PET-MAD-S 1.6 (machine-learned potential) run on SrMgZn2F8 [Cmmm], ε_biax = +1.6% in the (001) plane finished: atomic volume = 13 Å^3/atom
optB86b-vdW run on BaAu2As2 [P21/m] finished: electronic density of states near the Fermi level (within about 0.2 eV) = 0.383 states/eV per atom
PBEsol+D3(BJ) run on Cs2KRbTe2 [P-4m2] finished: calculated minimum direct energy gap = 1.969 eV
r²SCAN+D3(BJ) run on As2TeSeCl2 [P-1] (remark: doubtful) finished: static εr = 48
PET-OMat-S (machine-learned potential) run on scheelite-type yttrium orthovanadate [I41/a], uniaxial strain ε = -2% along [001] finished: atomic volume = 12 Å^3/atom; vs measured: unstrained YVO4 (I41/amd): volume 13.28 Å³/atom (diffraction)
MACE-MPA-0+D3(BJ) (machine-learned potential) run on antimonselite (antimony triselenide), uniaxial strain ε = +1% along [001] finished: total energy per atom referenced to zero strain = 0.300 meV per atom, uniaxial stress (tension positive) = 0.343 GPa
PBEsol on HSE06 bands + SOC run on cubic indium nitride, uniaxial strain ε = -1% along [110] finished: electron mobility averaged over all directions at room temperature = 11360 cm2/V·s, electron mobility along the stress direction at room temperature = 11760 cm2/V·s, mean electron mobility transverse to the applied stress at room temperature = 11150 cm2/V·s; vs measured: unstrained InN (zincblende, F-43m): electron mobility 220 cm²/(V s) (300 K)
DFT-PBEsol run on lithium thioantimonate [P-43m] (remark: without LO-TO splitting) finished: top zone-centre optical mode = 399 cm⁻¹
PET-OMat-S (machine-learned potential) run on W2Mo2Si5Ge3 [I4mm] finished: vt (polycrystal) = 4.016 km s⁻¹, Debye temperature from elastic constants = 544.1 K
rVV10 run on vanadium disulfide [P63mc] (remark: not the ground state; doubtful; without LO-TO splitting) finished: top zone-centre optical mode = 422 cm⁻¹; vs measured: VS2 (P-3m1): highest zone-centre phonon 390 cm⁻¹ (powder, 5 K, far-infrared absorption in a CsI pellet)
DFT-PBEsol run on BaNiGa2 [R-3m], at the lattice parameters of BaIrGa2 finished: electron-phonon resistivity at 300 K = 40 μΩ cm
DFT-r2SCAN run on matlockite-type SrFBr [P4/nmm] finished: minimum optical phonon frequency ω_min at the Γ point (imaginary modes negative) = 93.01 cm⁻¹, mean phonon thermal conductivity κph at a temperature of 300 K = 3.026 W m-1 K-1, phonon thermal conductivity κph in the plane normal to c at room temperature = 3.576 W m-1 K-1, κL along the c axis at room temperature = 1.926 W m-1 K-1, mean κ_lat of the monoisotopic crystal at room temperature = 3.045 W m-1 K-1
LDA+U run on LaInCu2O4 [P-3m1] finished: atomic volume = 15 Å^3/atom
MACE-MPA-0 (machine-learned potential) run on HgZn8 [I4/mmm] finished: C11 = 54.54 GPa, C12 = 80.73 GPa, C13 = 45.95 GPa, C33 = 86.75 GPa, C44 = -9.31 GPa
DFT-r2SCAN run on NbIrCo2 [P4/mmm], -0.8% biaxial strain in the (110) plane finished: electronic density of states near the Fermi level (within about 0.2 eV) = 0.642 states/eV per atom, mean carrier speed at the Fermi energy = 3.602 10⁵ m/s, Drude plasma energy ħω_p averaged over directions = 4.723 eV, directionally averaged resistivity–mean free path product = 10.70 10⁻¹⁶ Ω m², total energy per atom referenced to zero strain = 2.994 meV per atom, average in-plane stress (σxx + σyy)/2 (tensile > 0) = -4.698 GPa
Stillinger-Weber (force field) run on Hg4ZnSe2Te3 [Imm2] (remark: without LO-TO splitting) finished: top zone-centre optical mode = 289 cm⁻¹
DFT-HSE06 run on YPdAg4 [F-43m] finished: minimum optical phonon frequency ω_min at the Γ point (imaginary modes negative) = 40.72 cm⁻¹
MS2 run on ZrRuZnIn [F-43m] (remark: doubtful: it includes the strain energy of another functional's geometry) finished: E_form = -0.3 eV per atom
DFT-r2SCAN run on Au2In [Cmcm] (remark: doubtful: it relaxed to a cell whose proportions differ from the given one's by over 8%) finished: atomic volume = 21 Å^3/atom
HISS+SOC run on Ti2WMoS2Se6 [Pmm2], ε_biax = -2% in the (010) plane finished: calculated energy gap = 0.0 eV
DFT-HSE06 run on TaRuCo [P63/mmc], under 9 GPa pressure finished: electronic density of states near the Fermi level (within about 0.2 eV) = 0.368 states/eV per atom
TASK run on FrTlInCl3 [Cmmm] finished: me* = 0.62 m0
PET-OMat-S (machine-learned potential) run on Ti4GeSi [I422] finished: atomic volume = 16 Å^3/atom
DFT-r2SCAN run on BaSrYAsO6 [F-43m] finished: E_form = -2.8 eV per atom
MS-B86bl run on ZrTi2Ag [P4/mmm] finished: electronic density of states near the Fermi level (within about 0.2 eV) = 0.935 states/eV per atom, mean carrier speed at the Fermi energy = 2.226 10⁵ m/s
r²SCAN+SOC run on MgGdPtGe2 [I-4m2] finished: net magnetic moment μ = 1.4 μ_B/atom
r²SCANh run on Be6S5O [P31m] finished: calculated energy gap = 4.5 eV
DFT-PBEsol run on Sr3SeTe2 [Immm] (remark: without LO-TO splitting) finished: top zone-centre optical mode = 141 cm⁻¹
SevenNet-0 (machine-learned potential) run on ZrPdNiAl [F-43m] finished: E_form = -0.7 eV per atom
DFT-HSE06 run on InAl3P3Sb [Pmm2], ε_biax = +1.5% in the (001) plane finished: calculated minimum direct energy gap = 1.590 eV, total energy per atom referenced to zero strain = 3.682 meV per atom, average in-plane stress (σxx + σyy)/2 (tensile > 0) = 1.633 GPa
DFT-r2SCAN run on delafossite copper indium oxide [R-3m], uniaxial strain ε = +1.5% along [11-20] (remark: without LO-TO splitting) finished: top zone-centre optical mode = 669 cm⁻¹; vs measured: unstrained CuInO2 (3-layer polytype, R-3m): highest zone-centre phonon 678 cm⁻¹ (powder, Raman)
OFR2 run on LaPt2AgSi2 [P-3m1] finished: electronic density of states near the Fermi level (within about 0.2 eV) = 0.531 states/eV per atom